WC gives TiMo in Cmmm a computed band gap Eg of 0.0 eV. DFT (PBE) predicts that MnFeCoNi₅ in Pmm2 ((001) biaxial strain, ε = +1.2%) has a computed band gap Eg of 0.0 eV. PBEsol+U gives FePb₂TaO₆ in Pmma (remark: not the ground state) a computed band gap Eg of 1.2 eV. DFT-LDA gives CsCr₂O₆ in Fd3̄m a computed band gap Eg of 0.0 eV. HSE06 hybrid DFT gives IrSb₃ in Im3̄ (-0.8% [111] uniaxial strain) a computed band gap Eg of 0.7 eV. PBE0@PBE gives SrF2 in Pnma (+3.6% shear strain between [001] and [010]) a computed band gap Eg of 9.9 eV. HSE06@PBE predicts that GeO₂ in P6₄22 has a computed band gap Eg of 4.9 eV. Measurements on GeO2 (rutile, P42/mnm) find a band gap of 4.68 eV. PW91 predicts that FeNbO₄ in Cmmm (ferromagnetic) has a computed band gap Eg of 0.0 eV. Measurements on FeNbO4 (alloy, Pbcn) find a band gap of 2.08 eV (photoelectrochemical spectral response). LAK gives TiMo₄ in Fmmm a computed band gap Eg of 0.0 eV. HSE06@PBE predicts that ordered Ge₀.₅Si₀.₅O₂ in C222₁ has a computed band gap Eg of 6.1 eV. PBE+D3(BJ) gives ordered AlSe₀.₅S₀.₅ in P3m1 a computed band gap Eg of 1.3 eV. PBEsol+D3(BJ) predicts that ordered In₀.₅Al₀.₅N in Cm has a computed band gap Eg of 1.2 eV. In the lab, In0.5Al0.5N (alloy, wurtzite, P63mc) shows an optical gap of 2.56 eV (film, sputtered on sapphire, degenerate n-type 10^20-10^21 cm-3, Burstein-Moss shifted). HSE06@PBE predicts that ordered GeS₀.₅Te₀.₅ in Cm (at p = 2 GPa) has a computed band gap Eg of 0.7 eV. PBE+SOC gives NaCl-type HfC (+1.5% [001] uniaxial strain) a computed band gap Eg of 0.0 eV. PBE0@PBE predicts that ordered GeSe₀.₇₅S₀.₂₅ in P1̄ has a computed band gap Eg of 1.9 eV. Measurements on GeSe0.75S0.25 (alloy, Pnma) find a band gap of 1.27 eV (nanostructure, diffuse reflectance). HSE06@PBE predicts that ordered Ga₁.₅Al₀.₅O₃ in Cm has a computed band gap Eg of 4.2 eV. In experiments on Ga1.5Al0.5O3 (alloy, monoclinic beta, C2/m), the band gap is 5.15 eV (film, XPS energy loss onset). DFT (PBE) gives a sheet of MoSe2 a computed band gap Eg of 1.6 eV. HSE06@PBE predicts that Bi6Te5Se in P3m1 (+2% uniaxial strain along [1-100]) (remark: doubtful: the gap is so narrow that the bands may be crossed or inverted) has a computed band gap Eg of 0.1 eV. r2SCAN meta-GGA gives wurtzite BeTe a computed band gap Eg of 2.6 eV. In experiments on BeTe (F-43m), the band gap is 2.8 eV (indirect). HSE06@PBE predicts that a freestanding sheet of Ge₂Bi₃SbTe₈ (under an in-plane biaxial strain of +3%) has a computed band gap Eg of 1.0 eV. RPBE gives 4H-SiC a computed band gap Eg of 2.3 eV. As measured, it has a band gap of 3.3 eV (4H, indirect). TASK gives BaTiO₃ in R3̄ a computed band gap Eg of 4.3 eV. Measurements on BaTiO3 (P4mm) find a band gap of 3.2 eV (undoped). HSE03 predicts that InGa₃PAs₃ in Pmm2 (-1.5% [010] uniaxial strain) has a computed band gap Eg of 0.8 eV. DFT-LDA predicts that NbTa₂MoC₄ in Cmm2 has a computed band gap Eg of 0.0 eV.